Computed values

Formula; Space group; Method; Remark; Result; experiment
Rb2SiAs2; Ibam; HSEsol; -; "calculated direct band gap 2.12 eV; density 3.68 g/cm³"; -
MnGa2Cl8; C2/m; r²SCAN+U+rVV10; -; density 2.78 g/cm³; -
LiCo3O4; Pmn21; DFT (r2SCAN); -; "density 4.68 g/cm³; energy above the lowest-energy combination of other phases 109 meV per atom; cohesive energy 4.75 eV/atom; N(EF) 0.55 per eV per atom"; -
Co3O3(OH); Pm; r²SCAN+U; the magnetic order is undecided; net spin moment 0.25 μB/atom; -
Ca3PtO; Pm-3m; DFT-PBE; -; formation energy from the elements -1.51 eV/atom; -
CrMoI6; R3; r²SCAN+rVV10; -; average volume per atom 35.0 Å3/atom; -
C14 Laves phase TiFe2; P63/mmc; DFT (r2SCAN); -; average volume per atom 13.3 Å3/atom; volume = 12.89 Å³/atom (diffraction)
Gd2GaGe2; P4/mbm; DFT (r2SCAN); -; average volume per atom 22.1 Å3/atom; -
Cs2K4BiP; P4/mmm; r²SCAN+rVV10; -; formation energy from the elements -0.44 eV/atom; -
LaAlF6; Fm-3m; hybrid DFT (HSE06); -; calculated band-gap energy 9.27 eV; -
ZrTc2Si; Cmcm; DFT (r2SCAN); -; formation energy from the elements -0.63 eV/atom; -
MnFePt2Sb2; P-4m2; DFT (r2SCAN); -; "density 10.39 g/cm³; energy above the lowest-energy combination of other phases 105 meV per atom; cohesive energy 4.47 eV/atom; N(EF) 0.51 per eV per atom"; -
Cs3AgCl4; C2; r²SCAN+rVV10; -; average volume per atom 31.5 Å3/atom; -
WReB8; P-6m2; DFT (r2SCAN); -; formation energy from the elements -0.22 eV/atom; -
LiZnBO3; P-1; DFT (r2SCAN); -; net spin moment 0.00 μB/atom; -
lithium vanadyl phosphate (LiVO(PO4)); P1; r²SCAN+U+rVV10; -; calculated band-gap energy 1.51 eV; -